Simulation summary

compound & space group & case & expt. & method & remark & magnetic moment per atom [μB/atom] \\
\hline
K2PdNi3O6 & C2/m & - & - & PBE+U & - & 0.17 \\
eta carbide (Fe$_{2}$C) & - & biaxially strained by -1.5% in the (100) plane & unstrained Fe2C (χ, C2/c): saturation moment per atom 1.17 μB & DFT (LDA) & - & 1.03 \\
FePt$_{2}$Ni$_{9}$ & P4/mmm, no. 123 & biaxially strained by +3% in the (110) plane & - & DFT (LDA) & - & 0.74 \\
MnFePtNi$_{9}$ & P4mm, no. 99 & - & - & DFT-PBEsol & - & 1.02 \\
NiAs-type CrTe & - & under uniaxial strain of +2% in the [11-20] direction & unstrained CrTe (P63/mmc): saturation moment per atom 1.2 μB & DFT-HSE06 & - & 2.00 \\
MoVS4 & P-6m2 & +1% biaxial strain in the (0001) plane, other dimensions held & - & PBE+D3(BJ) & - & 0.13 \\
K4PtNi & R-3m & -1% uniaxial strain along [1-100] & - & DFT-PBEsol & - & 0.01 \\
M23C6-type Mo$_{2}$Cr$_{21}$C$_{6}$ & - & - & - & DFT-PBE & - & 0.00 \\
MnFe$_{2}$Co$_{4}$Ni$_{5}$ & Pmmm, no. 47 & under an applied pressure of 12 GPa & - & AM05 & - & 1.24 \\
Bi$_{2}$TiCoO$_{6}$ & Fm-3m, no. 225 & - & - & DFT-r2SCAN & - & 0.31 \\
Ti$_{3}$CrMo$_{2}$N$_{6}$ & P-6, no. 174 & - & - & AM05 & - & 0.01 \\
VOCl & P2/c, no. 13 & - & - & DFT-PBEsol & - & 0.00 \\
CaCoNiAs2 & I-4m2 & +2% biaxial strain in the (110) plane, other dimensions held & - & DFT-PBEsol & - & 0.17 \\
Co2VSi & Fm-3m & - & - & DFT-PBE & - & 0.74 \\
TiNb$_{2}$MoCo$_{8}$ & P-4m2, no. 115 & biaxially strained by +1% in the (100) plane & - & DFT-PBE & - & 0.37 \\
LaMnSi$_{2}$ & Cmcm, no. 63 & biaxially strained by -2% in the (010) plane & LaMnSi2 (Cmcm): net moment 0.45 μB/atom (extrapolated to infinite field, at 4.2 K, by magnetic measurements, on a polycrystal) & DFT-PBEsol & - & 0.47 \\
Co$_{5}$PdNi$_{4}$ & P3m1, no. 156 & - & - & DFT (LDA) & - & 1.14 \\
MnVTe4 & P-6m2 & - & - & DFT (LDA) & - & 0.57 \\
Fe$_{2}$Co$_{3}$Ag$_{3}$ & P4mm, no. 99 & - & - & r²SCAN+rVV10 & - & 1.42 \\
MnFePt6 & P4/mmm & +3% biaxial strain in the (001) plane & - & DFT-PBE & - & 1.11 \\
Mn5Ga3Al2 & C2/m & spins ferromagnetic & - & DFT (LDA) & - & 1.27 \\
Co$_{2}$Au & P6$_{3}$/mmc, no. 194 & under an applied pressure of 6 GPa & - & DFT-PBEsol & - & 1.16 \\
PdNi & P-6m2 & - & - & DFT-PBEsol & - & 0.54 \\
GdRh$_{6}$Si$_{4}$ & P-6m2, no. 187 & - & - & PBE+U & - & 0.65 \\
Sc$_{2}$Fe$_{17}$C$_{3}$ & R-3m, no. 166 & under uniaxial strain of +2.4% in the [0001] direction & - & DFT-PBEsol & - & 1.36 \\
L12 MnPt$_{3}$ & - & - & saturation moment per atom 1.03 μB (Cu3Au type, 77 K) & DFT (LDA) & - & 1.01 \\
HfZr$_{2}$CrN$_{4}$ & C2/m, no. 12 & in the HfZr$_{2}$TiN$_{4}$ lattice & - & DFT-r2SCAN & - & 0.29 \\
MgCoO$_{2}$ & P3m1, no. 156 & - & - & r²SCAN+rVV10 & not the ground state & 0.75 \\
MnFeTi$_{2}$O$_{6}$ & R3, no. 146 & under an applied pressure of 1.5 GPa & - & DFT-r2SCAN & - & 0.10 \\
rhodochrosite (manganese carbonate) & - & +1.5% shear strain between [0001] and [11-20] & - & DFT-PBE & not the ground state & 1.00 \\
CoAgCuAl & I-4m2, no. 119 & biaxially strained by +1% in the (001) plane & - & DFT-PBE & - & 0.00 \\
Mn$_{3}$AlC & Pm-3m, no. 221 & under an applied pressure of 10 GPa & Mn3AlC (Pm-3m) at ambient pressure: saturation moment per atom 0.756 μB & RPBE & - & 0.78 \\